Computed values

| formula | symmetry | case | experiment | method | remark | result |
|---|---|---|---|---|---|---|
| BaAl2Sn2 (100) surface | I4/mmm | 4.7 Å film | - | r2SCAN | doubtful: it includes the strain energy of another functional's geometry | E_surf 0.61 J/m² |
| KTlCl2 (11-20) surface | R3m | 4.3 Å film | - | PBEsol | - | E_surf 0.15 J/m² |
| TiCrIrZn | F-43m | - | - | MACE-MPA-0 (machine-learned potential) | - | compression modulus 202 GPa |
| VMoAs4 (010) surface | Cm | 8.2 Å film | - | HSE12s | - | mean density of states in a window of roughly ±0.2 eV centred on EF 0.221 states/eV per atom |
| Pd7CuP2 | I4/mmm | - | - | PBEsol | without LO-TO splitting | highest optical phonon frequency at Γ 350 cm-1 |
| Sc2Zn2O5 | R3m | neutral vacant O site (site 5 of 5), 36-atom cell, from the pure elements | - | SevenNet-0 (machine-learned potential) | - | ΔEf 5.64 eV |
| SrRhGe3 (100) surface | I4mm | 8.8 Å film | - | PBEsol | - | E_surf 1.00 J/m² |
| YSc5Rh3Pd3 | Imm2 | - | - | PBEsol | - | heat of formation -0.90 eV atom⁻¹ |
| WSSe | Pnnm | atomically thin sheet, 1 layer | WSSe (P3m1): optical gap 1.84 eV (film, 1 layer, photoluminescence band centre) | sX-LDA | - | theoretical energy band gap 1.92 eV |
| ZrCuGa | Imm2 | neutral Cu-on-Ga antisite, 24-atom cell, from the pure elements | - | SevenNet-0 (machine-learned potential) | - | ΔEf 0.95 eV |
| Ti5Ni4Pd2Al | Imm2 | - | - | EAM (force field) | - | compression modulus 120 GPa |
| MnRu2As | Fm-3m | neutral H interstitial, 32-atom cell | - | PBEsol | - | mean density of states in a window of roughly ±0.4 eV centred on EF 0.611 states/eV per atom; spin polarization near EF 64.23 %; M_tot per cell 32.21 μB; largest atomic spin magnetic moment 3.384 μB |